First-principles data

ordered Ba0.5Sr0.5SnS3 (Amm2, no. 38)
functional: LDA
E_f: -1.28 eV atom⁻¹

1T-TaS2 (P-3m1), +2.4% biaxial strain in the (0001) plane
functional: HSE06+D3(BJ)
computed band gap: 0.00 eV

NiPt3Si8 (Pm-3m, no. 221)
functional: MACE-MPA-0 (machine-learned potential)
G_H: 28.75 GPa
modulus of elasticity (Hill average): 80.93 GPa
C11: 193.7 GPa
C12: 121.9 GPa
C44: 24.76 GPa
Poisson's ratio ν_H in the Hill approximation: 0.407

ordered SrLaNa0.5Li0.5SSe2 (Amm2, no. 38)
functional: GGA-PBEsol
remark: doubtful: the cell and its end members may not have kept one structure
SrLaNaSSe2–SrLaLiSSe2 mixing energy (Cmcm endmembers as reference): 1.247 meV atom⁻¹

Sr2InTaO6 (Fm-3m, no. 225)
functional: SCAN
computed band gap: 4.85 eV
observed: Sr2InTaO6 (P21/c): band gap 3.84 eV (powder, diffuse reflectance)

ordered Mg2.5Cd0.5Zn2Sn (I4/mmm, no. 139)
functional: r²SCAN+D3(BJ)
mean atomic volume: 19.1 Å³ per atom

ordered Cd0.25Hg0.75Te (Amm2, no. 38)
functional: PET-MAD-S 1.6 (machine-learned potential)
mean atomic volume: 35.4 Å³ per atom

NbRu2 (P-6m2, no. 187)
functional: WC
density of states within about 0.2 eV of the Fermi energy: 1.017 states/eV per atom

Mg2Cd2HgTe5 (R3m), at 1.5 GPa
functional: HSE06
computed minimum direct energy gap: 1.395 eV

InMoO4F (C2/m, no. 12)
functional: GGA-PBEsol
remark: doubtful: two programs disagree under PBEsol
lowest optical phonon frequency at Γ (imaginary shown as negative): 23.16 cm-1

Y2WN4 (Fddd, no. 70), on the lattice of La2WN4
functional: GW (G₀W₀@HSE06)
computed band gap: 2.41 eV

InAu2AsS4 (P1)
functional: HLE17
remark: doubtful
reciprocal of the direction-averaged inverse hole effective mass: 1.229 m0

YSeF (P63mc)
functional: GGA-PBEsol
reciprocal of the direction-averaged inverse hole effective mass: 1.679 m0
G_H: 28.36 GPa
modulus of elasticity (Hill average): 75.59 GPa
C11: 120.9 GPa
C12: 52.88 GPa

Sr2Ga3Ge (Pmm2, no. 25)
functional: r²SCAN
density of states within about 0.2 eV of the Fermi energy: 0.271 states/eV per atom
Drude ħω_p (rms average over x, y and z): 3.100 eV
direction-averaged resistivity scaling figure of merit (ρ_0λ): 30.94 10⁻¹⁶ Ω m²

SrSb2HfO6 (R3, no. 146)
functional: r²SCAN
remark: doubtful
reciprocal of the direction-averaged inverse hole effective mass: 3.716 m0

Cd3Se2Te (Imm2, no. 44)
functional: r²SCAN
remark: without LO-TO splitting
top zone-centre optical mode: 183 cm-1

Zn4IrCu (I4/mmm, no. 139)
functional: GGA-PBEsol
E_f: -0.17 eV atom⁻¹

Ti2CN (P-3m1, no. 164)
functional: SCAN
mean atomic volume: 9.8 Å³ per atom

ordered Ga1.5Al0.5NP (Cm, no. 8), +0.75% uniaxial strain along [010]
functional: HSE06
computed minimum direct energy gap: 0.949 eV
strain energy per atom: 0.549 meV atom⁻¹
axial stress under uniaxial loading (tensile positive): 1.513 GPa

MnGa4 (Im-3m, no. 229), at 2 GPa
functional: r²SCAN
computed band gap: 0.00 eV
observed: MnGa4 (Im-3m) at ambient pressure: band gap 0 eV (a metal, no gap)

Zr2Co2Ag (Immm, no. 71), +1.5% biaxial strain in the (001) plane, other dimensions held
functional: GGA-PBEsol
magnetic moment: 0.10 μB/atom

TaTi2Ru3 (P4/mmm, no. 123)
functional: PET-MAD-S 1.6 (machine-learned potential)
E_f: -0.70 eV atom⁻¹

Sc2Au2CdCu (I4/mmm, no. 139)
functional: GGA-PBEsol
lowest optical phonon frequency at Γ (imaginary shown as negative): 35.10 cm-1

Sc4Ti2MgZnN2 (I4/mmm)
functional: PBEsol+DMFT
largest lasting magnetic moment of any d shell in the paramagnetic regime: 0.210 μ_B
largest unscreened (instantaneous) d-shell local moment: 1.633 μ_B
QP mass enhancement: 1.160

Sn3Se2I2 (C2/m, no. 12)
functional: r²SCAN
effective mass of electrons: 0.32 m0

RbAgTe (P-6m2, no. 187)
functional: r²SCAN
mean atomic volume: 34.8 Å³ per atom

ScAl2Si2 (P-3m1)
functional: r²SCAN
remark: without LO-TO splitting
top zone-centre optical mode: 396 cm-1

Au3Ag3Sn2 (P-6m2)
functional: SevenNet-l3i5 (machine-learned potential)
remark: without LO-TO splitting
top zone-centre optical mode: 133 cm-1

CuAg (P-6m2, no. 187)
functional: optB88-vdW
density of states within about 0.2 eV of the Fermi energy: 0.302 states/eV per atom
average v_F: 11.67 10⁵ m/s
Drude ħω_p (rms average over x, y and z): 8.720 eV
in-plane Drude plasma frequency: 8.726 eV
unscreened plasma frequency along c: 8.710 eV
direction-averaged resistivity scaling figure of merit (ρ_0λ): 7.926 10⁻¹⁶ Ω m²

ScAlN2 (P4/mmm), +1.6% biaxial strain in the (001) plane
functional: r²SCAN
strain component in the direction normal to (001): -1.050 %

ordered Al0.5Ga0.5Sb0.25As0.75 (Pmm2, no. 25)
functional: PET-OMat-S (machine-learned potential)
elastic Debye temperature θ_D: 318.6 K

AlLaSn (P63/mmc, no. 194)
functional: HSE06
computed band gap: 0.00 eV